Simulation summary

r2SCAN+rVV10 gives Ta2Te [P4/nmm] a lowest antisite pair formation energy of 3.69 eV.

DFT (r2SCAN) predicts that the Ni2SiTi(0001) surface [P6_3/mmc] (remark: on the Ti side of (0001), with the saddle 0.94 eV below the gas) has an activation barrier Ea for dissociative adsorption of H2O(g) calculated with the r2SCAN functional of 0.00 eV.

r2SCAN+rVV10 gives CuGa2LiTe4 [I-4] a cell volume per atom of 28.0 Å³ per atom.

DFT (r2SCAN) gives AsIn2S [P4/mmm] a cell volume per atom of 22.4 Å³ per atom.

DFT (r2SCAN) predicts that the GaPt3(101) surface [P4/mbm] has a r²SCAN adsorption energy of CO of -1.99 eV.

r2SCAN+rVV10 predicts that the (110) surface of L12 ScIr3 [Pm-3m] has an E_surf of 2.89 J/m².

DFT (r2SCAN) gives the Al3Dy2Fe14(10-10) surface [R-3m] an E_surf of 1.95 J/m².

DFT (r2SCAN) predicts that the Bi2GeO5(310) surface [Cmc2_1] has an IP of 6.40 eV.

DFT (r2SCAN) predicts that the Sn3Zr5(11-22) surface [P6_3/mcm] has a work function Φ of 3.82 eV.

DFT (r2SCAN) gives copper(I) tetrathiophosphate (Cu3PS4) [P-43m] (non-spin-polarized) a cell volume per atom of 22.7 Å³ per atom. When Cu3PS4 (Pmn21) is measured, the volume is 17.52 Å³/atom (diffraction).

r2SCAN+U+rVV10 predicts that the double perovskite strontium copper tellurate(121) surface (remark: may be polar) has an E_surf of 1.54 J/m².

r2SCAN+rVV10 predicts that CuSb4Y2 [C2/m] has a ΔEf of -0.79 eV atom⁻¹.